First-principles data

ordered RbCl0.75Br0.25 (space group Pmmm) by HSE06@PBE => theoretical energy band gap 6.04 eV
Sn4S5Se3 (space group Cm), -1.5% biaxial strain in the (001) plane by SCAN => theoretical energy band gap 0.73 eV; vs measured: unstrained SnS1.25Se0.75 (alloy, P-3m1): optical gap 1.71 eV (300 K, piezoreflectance)
Ga2B2N3As (space group Pmm2), at 4 GPa by DFT (LDA) => theoretical energy band gap 0.44 eV
Ga3PAs2 (space group P63mc) by PBE0@PBE => theoretical energy band gap 2.23 eV
CeNiSn (space group P63/mmc), at 1.5 GPa by DFT-PBEsol (remark: doubtful: the gap is so narrow that the bands may be crossed or inverted) => theoretical energy band gap 0.03 eV
rhombohedral molybdenum(IV) sulfide, +2.4% uniaxial strain along [11-20], other dimensions held by GW (G₀W₀@PBE) => theoretical energy band gap 1.13 eV
cubic calcium titanium oxide by GW (G₀W₀@PBEsol) => theoretical energy band gap 3.49 eV; vs measured: CaTiO3 (Pnma): band gap 3.4 eV (n-type)
Li4NCl (space group R-3m), -1% biaxial strain in the (0001) plane by HSE06@PBE => theoretical energy band gap 2.83 eV
WTi2VO8 (space group Pm) by DFT (LDA) => theoretical energy band gap 0.00 eV
ZrPtS2Se2, ultrathin sheet, +1.5% uniaxial strain in its plane, at right angles to a shortest lattice vector by HSE06@PBE => theoretical energy band gap 1.21 eV
ordered PbS0.5Se0.5 (space group R-3m) by r2SCANh => theoretical energy band gap 1.12 eV; vs measured: PbS0.5Se0.5 (alloy, Fm-3m): band gap 0.33 eV (300 K)
MgHgZnTe3 (space group P3m1), -4.5% biaxial strain in the (0001) plane, other dimensions held by PBE0@PBE => theoretical energy band gap 1.95 eV
In2PAs (space group P-4m2), +0.5% biaxial strain in the (001) plane by GW (G₀W₀@PBE) => theoretical energy band gap 0.56 eV
ordered Mg0.5Cd0.5S0.5Se0.5 (space group R3m) by DFT-PBEsol => theoretical energy band gap 0.71 eV
MoAsBr (space group R3m), at 1 GPa by GW (G₀W₀@PBE) => theoretical energy band gap 0.65 eV
K2AgBi (space group Cmcm), +0.75% uniaxial strain along [100] by DFT-PBE => theoretical energy band gap 0.68 eV
ordered Ge2.5Si0.5N4 (space group R-3m) by PBEsol+D3 => theoretical energy band gap 2.13 eV
ordered Ta0.5Nb0.5W (space group P2/m), -3% uniaxial strain along [010] by DFT-PBE => theoretical energy band gap 0.00 eV
cubic lead titanium oxide by hybrid DFT (HSE06) => theoretical energy band gap 2.66 eV
NiWO4 (space group P2/c) by r2SCAN+rVV10 (remark: not the ground state) => theoretical energy band gap 1.70 eV; vs measured: band gap 2.97 eV (wolframite)
Ga2AlN2Sb (space group P3m1) by HSEsol => theoretical energy band gap 0.00 eV
indium(III) fluoride (space group Pm-3m) by hybrid DFT (HSE06) => theoretical energy band gap 5.95 eV; vs measured: InF3 (R-3c): band gap 8.2 eV
GeReS2Se2 (space group P3m1), on the lattice of SnReS2Se2 by DFT (LDA) => theoretical energy band gap 0.00 eV
PbTi2SnO6 (space group P4/mmm) by DFT-PBE => theoretical energy band gap 1.28 eV